{"formula": "IrCsTe2", "sg": "R-3m, No. 166", "case": "+0.75% strain applied along the [0001] axis", "xc": "r²SCAN", "remark": "without LO-TO splitting", "top optical phonon [cm-1]": 172}
{"formula": "CuPd4La", "sg": "Cmmm, No. 65", "xc": "GGA-PBEsol", "remark": "without LO-TO splitting", "top optical phonon [cm-1]": 267}
{"formula": "SnCu2Au2Sb", "sg": "I4mm, No. 107", "xc": "r²SCAN", "remark": "without LO-TO splitting", "top optical phonon [cm-1]": 173}
{"formula": "Cu3S2Se", "sg": "R3m", "xc": "r²SCAN", "remark": "without LO-TO splitting", "top optical phonon [cm-1]": 322}
{"formula": "CaO2", "sg": "Immm", "xc": "r²SCAN", "remark": "without LO-TO splitting", "top optical phonon [cm-1]": 903}
{"formula": "CuTaTi2", "sg": "P4/mmm, No. 123", "xc": "GGA-PBEsol", "remark": "without LO-TO splitting", "top optical phonon [cm-1]": 250}
{"formula": "AuLaAs", "sg": "P63/mmc, No. 194", "case": "fixed LaPdAs cell", "xc": "r²SCAN", "remark": "without LO-TO splitting", "top optical phonon [cm-1]": 198}
{"formula": "TaAu2Cu", "sg": "P4mm", "xc": "GGA-PBEsol", "remark": "without LO-TO splitting", "top optical phonon [cm-1]": 219}
{"formula": "A15 IrMo3", "case": "at 7.5 gigapascals", "xc": "HSEsol", "remark": "without LO-TO splitting", "top optical phonon [cm-1]": 249}
{"formula": "cubic Cu3N", "xc": "GGA-PBEsol", "remark": "without LO-TO splitting", "top optical phonon [cm-1]": 680, "measured": "Cu3N (cubic anti-ReO3, Pm-3m): highest zone-centre phonon 629.1 cm⁻¹ (film, FTIR reflectivity and transmissivity)"}
{"formula": "Al7P4Sb3", "sg": "R3m, No. 160", "xc": "r²SCAN", "remark": "without LO-TO splitting", "top optical phonon [cm-1]": 457}
{"formula": "GaZnTiMg", "sg": "Pmmm, No. 47", "xc": "GGA-PBEsol", "remark": "without LO-TO splitting", "top optical phonon [cm-1]": 324}
{"formula": "CuPdSn8", "sg": "C222", "xc": "SevenNet-l3i5 (machine-learned potential)", "remark": "without LO-TO splitting", "top optical phonon [cm-1]": 131}
{"formula": "anatase-type TaNO", "xc": "PET-MAD-S 1.6+D3(BJ) (machine-learned potential)", "remark": "without LO-TO splitting", "top optical phonon [cm-1]": 744, "measured": "TaNO (P21/c): highest zone-centre phonon 835 cm⁻¹ (powder, Raman at ambient conditions)"}
{"formula": "zinc-blende BeO", "case": "+1.5% isotropic strain within the (001) plane", "xc": "GGA-PBEsol", "remark": "without LO-TO splitting", "top optical phonon [cm-1]": 701, "measured": "unstrained BeO (bromellite, P63mc): highest zone-centre phonon 1097 cm⁻¹ (Raman)"}
{"formula": "cubic Cs2NaAlF6", "sg": "Fm-3m", "case": "-2% biaxial strain in the (001) plane", "xc": "r²SCAN", "remark": "without LO-TO splitting", "top optical phonon [cm-1]": 536}
{"formula": "Cu2SrTe2", "sg": "I4/mmm, No. 139", "case": "+2.4% strain along the [100] axis, no transverse cell relaxation", "xc": "PET-MAD-S 1.6+D3(BJ) (machine-learned potential)", "remark": "without LO-TO splitting", "top optical phonon [cm-1]": 146}
{"formula": "CaNi2SiAs", "sg": "I4mm", "xc": "GGA-PBEsol", "remark": "without LO-TO splitting", "top optical phonon [cm-1]": 354}
{"formula": "In4CuNi", "sg": "P4/mmm, No. 123", "case": "fixed NiAuIn4 cell", "xc": "r²SCAN", "remark": "without LO-TO splitting", "top optical phonon [cm-1]": 165}
{"formula": "ordered AlSe0.5S0.5", "sg": "Pmn21, No. 31", "xc": "r²SCAN", "remark": "without LO-TO splitting", "top optical phonon [cm-1]": 478}
{"formula": "ordered SrMgSi0.5Ge0.5", "sg": "P4mm, No. 99", "xc": "PET-OMAD-S (machine-learned potential)", "remark": "without LO-TO splitting", "top optical phonon [cm-1]": 284}
{"formula": "ZnO", "sg": "F-43m", "case": "-2.4% uniaxial strain along [001]", "xc": "r²SCAN", "remark": "without LO-TO splitting", "top optical phonon [cm-1]": 398, "measured": "unstrained ZnO (P63mc): highest zone-centre phonon 551.7 cm⁻¹ (single crystal, 10 K, inelastic neutron scattering)"}
{"formula": "MgK2GeTe4", "sg": "I-42m, No. 121", "case": "fixed K2MgSnTe4 cell", "xc": "GGA-PBEsol", "remark": "without LO-TO splitting", "top optical phonon [cm-1]": 253}
{"formula": "SnSrO3", "sg": "R-3c, No. 167", "xc": "GGA-PBEsol", "remark": "without LO-TO splitting", "top optical phonon [cm-1]": 733}
{"formula": "MoHgO4", "sg": "C2/c, No. 15", "xc": "r²SCAN", "remark": "without LO-TO splitting", "top optical phonon [cm-1]": 932}
{"formula": "Al2Ru3Mo", "sg": "P4/mmm, No. 123", "xc": "r²SCAN", "remark": "without LO-TO splitting", "top optical phonon [cm-1]": 353}
{"formula": "B3 MgSe", "case": "-0.75% isotropic strain within the (110) plane", "xc": "GGA-PBEsol", "remark": "without LO-TO splitting", "top optical phonon [cm-1]": 275}
{"formula": "ordered Zn0.5Cd0.5Se0.25Te0.75", "sg": "C2, No. 5", "xc": "r²SCAN", "remark": "without LO-TO splitting", "top optical phonon [cm-1]": 196}
{"formula": "GaRhNa", "sg": "P4/nmm, No. 129", "xc": "MACE-MPA-0 (machine-learned potential)", "remark": "without LO-TO splitting", "top optical phonon [cm-1]": 234}
{"formula": "D022-Ga3Ti", "xc": "GGA-PBEsol", "remark": "without LO-TO splitting", "top optical phonon [cm-1]": 276}
{"formula": "Ag2SiTe3", "sg": "P21/c, No. 14", "xc": "r²SCAN", "remark": "without LO-TO splitting", "top optical phonon [cm-1]": 378}
{"formula": "LuScAu2O6", "sg": "P2/m", "case": "on the lattice of ScGaAu2O6", "xc": "GGA-PBEsol", "remark": "without LO-TO splitting", "top optical phonon [cm-1]": 829}